formula & space group & system & lab value & method & remark & maximum site-projected spin moment [Bohr magnetons] \\
\hline
Cu2V2O7 & C2/m & +1.12% shear strain between [100] and [010] & unstrained Cu2V2O7 (Fdd2): ordered moment 0.93 μB (for Cu, neutron diffraction) & PBE+U & - & 0.660 \\
vanadium tribromide & - & two-dimensional crystal & - & HSE06 & - & 1.909 \\
dinickel orthosilicate & Fd-3m & - & Ni2SiO4 (Pnma): ordered moment 2.03 μB (for Ni, 2 K, neutron powder diffraction) & AM05 & - & 1.545 \\
Ag$_2$FeAlF$_7$ & Imma & - & - & r2SCAN & - & 3.740 \\
La$_2$FeScO$_6$ & P4/mmm & - & - & HSEsol & - & 2.586 \\
Mg$_2$Re$_2$O$_7$ & Fd-3m & - & - & PBEsol & doubtful & 1.187 \\
Sr$_2$Sc$_2$CoO$_6$ & Cmce & - & - & PBE+U & - & 2.570 \\
Gd2Zr3Ge3 & Amm2 & - & - & PBE+U & - & 6.980 \\